Calculated properties

## BaAs3 (C2/m), -2% uniaxial strain along [001]
r2SCAN meta-GGA results
volume: 27.8 Å³ per atom

## hexagonal Co₄PtNi (P6̄m2, hexagonal)
HSE06 hybrid DFT results
energy of formation: -0.21 eV per atom

## tetragonal Pt₄Cu₃Al (I4/mmm, tetragonal)
r2SCAN meta-GGA results
volume: 13.6 Å³ per atom

## rhombohedral Sr₂TaZrO₆ (R3̄, rhombohedral)
OFR2 results
density of states within about 0.2 eV of the Fermi level: 0.214 states/eV per atom

## PbSn4Te5 (R-3m)
PET-MAD-S 1.6 (machine-learned potential) results
remark: without LO-TO splitting
top optical phonon: 136 cm⁻¹

## LaPd3B (Pm-3m)
PET-OMat-S (machine-learned potential) results
volume: 17.2 Å³ per atom
measured: volume 15.13 Å³/atom (diffraction)

## tetragonal CuAl₂PS₂ (I4̄m2, tetragonal)
DFT (PBEsol) results
mean electron mass: 0.36 electron masses

## orthorhombic NbCo₅ (Cmmm, orthorhombic), ferromagnetically ordered
AM05 results
remark: doubtful: it includes the strain energy of another functional's geometry
energy of formation: -0.08 eV per atom

## CaSiF6 (R-3), +2% uniaxial strain along [0001], other dimensions held
DFT (PBEsol) results
median energy of the optical transitions: 16.36 eV
uniaxial stress, positive in tension: 0.897 GPa

## tetragonal LaCoNb₂O₇Br (P4/mmm, tetragonal)
DFT (PBEsol) results
net moment: 0.25 μB per atom

## cubic VPt (Pm3̄m, cubic), at the lattice parameters of TiPt
DFT (PBEsol) results
extinction coefficient at 589 nm: 2.529

## PdO2F5 (P1)
r²SCAN+D3(BJ) results
energy of formation: -0.80 eV per atom

## orthorhombic BaBi₂ (Cmcm, orthorhombic)
HSE06 hybrid DFT results
energy of formation: -0.72 eV per atom

## tetragonal ordered Zr₀.₅Ti₀.₅PtSi (P4̄m2, tetragonal)
N12 results
lowest optical phonon at the zone centre (negative if imaginary): 100.6 cm⁻¹

## tetragonal MgPtPd₂ (P4/mmm, tetragonal)
LDA+SOC results
remark: doubtful: it includes the strain energy of another functional's geometry
energy of formation: -0.49 eV per atom

## HfPd2In (P4/mmm), +1.5% uniaxial strain along [100]
DFT-LDA results
density of states within about 0.2 eV of the Fermi level: 0.507 states/eV per atom
mean Fermi velocity: 4.080 10⁵ m/s
energy relative to the unstrained cell: 0.996 meV/atom
uniaxial stress, positive in tension: 1.010 GPa

## InGa5BSb7 (R3m)
r2SCAN meta-GGA results
density: 5.573 g/cm³
mean distance to the nearest neighbour: 2.592 Å
lattice constant a: 4.297 Å
lattice constant c: 74.17 Å
mean distance from the Sb site to its first shell of neighbours: 2.639 Å

## orthorhombic TiAl₂ (Pmmn, orthorhombic), (001) plane strained biaxially by +1.5%
DFT-LDA results
density of states within about 0.2 eV of the Fermi level: 0.724 states/eV per atom

## MoGe2 (P6222)
r2SCAN meta-GGA results
density: 8.876 g/cm³
mean distance to the nearest neighbour: 2.648 Å
lattice constant a: 4.807 Å
lattice constant c: 6.767 Å
mean distance from the Mo site to its 10 nearest neighbours: 2.725 Å
measured: MoGe2 (β, MoSi2 type, I4/mmm): density 8.91 g/cm³ (calculated from X-ray cell)

## hexagonal indium phosphate (P6₂22, hexagonal)
DFT (PBEsol) results
volume: 18.2 Å³ per atom
measured: InPO4 (Cmcm): volume 11.75 Å³/atom (diffraction)

## YV2O6 (P-31m)
DFT (PBEsol) results
reflectance at 589 nm: 26.23 %
refractive index at 589 nm: 3.098
extinction coefficient at 589 nm: 0.066
refractive index at 193 nm: 2.116
extinction coefficient at 193 nm: 1.766

## MoRuCo (P63/mmc)
HSE06 hybrid DFT results
density of states within about 0.2 eV of the Fermi level: 0.351 states/eV per atom

## tetragonal xenon difluoride (I4/mmm, tetragonal), uniaxial [001] strain of +0.75%
r²SCAN+rVV10 results
calculated smallest direct gap: 3.537 eV

## octafluoronaphthalene (C₁₀F₈), uniaxial [010] strain of +0.8%
HSE06+D3(BJ) results
remark: doubtful: the k-points may have missed a band edge, or a crossing of bands
mean electron mass: 8.56 electron masses